Simulation summary

BaPd2InSn [P4/nmm], (112) surface by r2SCAN -> specific surface energy 0.76 J/m2
thorium nitride Th3N4 [R-3m] by r2SCAN with independent particles and HSE06's gap, at 589 nm -> refractive-index anisotropy Δn at 589 nm (when below the direct energy gap) 0.094, n at 589 nm (for ħω < direct E_g) 2.88
magnesium mercury selenide MgHgSe2 [P-4m2] by HSE06 -> calculated minimum direct band gap 1.51 eV, calculated energy gap including spin-orbit interaction 1.39 eV
Sr2CaBN3 [P4/mmm] by HSE06 -> E_f -0.96 eV/atom
Na2ZnSiTe4 [I-42m] by r2SCAN+rVV10 -> phonon thermal conductivity κ_ph in the direction where it is highest, from the Boltzmann equation with r2SCAN at 300 K 1.22 W/mK
intermetallic Y5Cd4Al(112) surface [P4/mmm] by r2SCAN -> workfunction 3.37 eV
intermetallic Gd6RuBi2 [P-62m] by r2SCAN -> total magnetic moment per atom 5.31 Bohr magnetons per atom
BiSb3Te6 [R3m] by optB86b-vdW -> crystal density 6.71 g cm⁻³, energy above the convex hull of competing phases -1 meV per atom
SrHgAl [Pnma] by r2SCAN -> K_0 46 GPa
CuInTeS [I212121] by r2SCAN -> E_f -0.46 eV/atom
cadmium manganese telluride Cd4MnTe5 [I-4] by Boltzmann equation in r2SCAN (remark: without scattering by spins) -> ratio of the largest to the smallest principal lattice thermal conductivity at 300 K calculated with r2SCAN 1.06, lattice thermal conductivity along the least conductive direction at 300 K (r2SCAN) 4.73 W/mK, κ_l,avg (300 K, phonon BTE, r2SCAN) 4.94 W/mK
CoSn2 [I4/mcm], (321) surface by r2SCAN -> specific surface energy 0.81 J/m2
cesium copper oxide CsCu3O2 [P-3m1] by r2SCAN+U -> K_0 22 GPa
intermetallic Li8CaZn4 [I4/mmm] by phonons alone in r2SCAN, at 300 K -> electron MFP at 300 K (r²SCAN, incl. SOC correction if any) 8.2 nm, phonon-limited electrical resistivity at 300 K 14.30 μΩ cm
scandium selenide Sc5Se6 [C2/m], (10-1)-oriented surface by r2SCAN -> specific surface energy 0.50 J/m2
bismuth indium telluride BiInTe [Pnma], (001)-oriented surface by r2SCAN+rVV10 -> ionisation energy 5.22 eV
strontium sulfide SrS2 [I4/mcm] by r2SCAN -> E_f -1.62 eV/atom
tin sulfide Sn5S6 [C2/m] by r2SCAN+rVV10 -> crystal density 4.58 g cm⁻³, energy above the convex hull of competing phases 75 meV per atom, crystal binding energy relative to isolated atoms 3.70 eV/atom
scandium zirconium nitride ScZr4N4 [I4/m] by r2SCAN, from the Fermi surface -> mean plasma frequency 3.99 eV
intermetallic DyTcFe(123) surface [Imma] by r2SCAN -> specific surface energy 1.88 J/m2
intermetallic Ta2Ga [I4/mcm] by r2SCAN, intrinsic part, bands filled at 300 K -> σ_SH (r2SCAN, spin ∥ spin current) 13 ħ/e S/cm, spin Hall conductivity (r2SCAN) -721 ħ/e S/cm
Sr2EuCu3O7 [Pmmm] by r2SCAN -> shear modulus μ 59 GPa, E-modulus 156 GPa
rosiaite-type SrSb2O6 by evGW0 -> calculated electronic band gap 6.06 eV [measured: band gap = 5.0 eV (powder, optical)]
scandium tantalum germanide ScTaGe [I4/mmm] by r2SCAN -> K_0 125 GPa
scandium zirconium nitride ScZr3N4 [R-3m], spin-orbit: if heavy by r2SCAN -> phonon-limited resistivity at 300 K along the most conductive direction (r2SCAN, with any spin-orbit correction) 16.65 μΩ cm, ρ_max/ρ_min over directions (r2SCAN, SOC-corrected where applicable) 1.48, ρ_ph(77 K) from Ziman's formula (r2SCAN, with any SOC correction) 1.55 μΩ cm, phonon-limited TCR at 300 K (r2SCAN, including any SOC correction) 0.438 % per K, τ_Drude (300 K, r2SCAN, SOC-corrected where applicable) 5.6 fs, r2SCAN plasma energy including any spin-orbit correction 6.87 eV
inverse spinel MgGa2O4 [Imma] by r2SCAN -> E_f -2.39 eV/atom
magnesium mercury zinc selenide MgHgZn2Se4 [I-42m] by r2SCAN -> r2SCAN-BTE κ_l ∥ a at 300 K 2.86 W/mK, BTE-calculated b-direction phonon thermal conductivity κ_ph at 300 K in r2SCAN 2.86 W/mK, c-axis lattice thermal conductivity at 300 K from the Boltzmann transport equation with r2SCAN 2.34 W/mK, MFP below which phonons contribute 50% of κ_lat at 300 K (r²SCAN, BTE) 38.5 nm, average lattice thermal conductivity κ_L at 300 K without isotope scattering (Boltzmann transport equation, r2SCAN) 2.74 W/mK, 4ph scattering rate Γ_4ph normalised by the total rate for heat-carrying modes at 300 K (BTE with r2SCAN force constants) 22.0 %
silver cadmium indium sulfide AgCd2InS4 [Cm] by strained cells' levels (r2SCAN, without spin-orbit coupling) -> hole deformation potential Ξ_h 2.0 eV
monoclinic ScOF by r2SCAN -> total magnetic moment per atom 0.00 Bohr magnetons per atom
PrRu2SiC [Cmcm] by r2SCAN -> phonon-limited resistivity at 300 K along the most conductive direction (r2SCAN, with any spin-orbit correction) 26.17 μΩ cm
AgAlTe2 [I-42d], element: Ag by the filling of voids (r2SCAN) -> moles of Ag atoms taken up per mole of host formula units 4
Ag2ZnSiO4 [Pc] by r2SCANh -> average volume per atom 12.9 Å³/atom [measured: volume = 12.98 Å³/atom (diffraction)]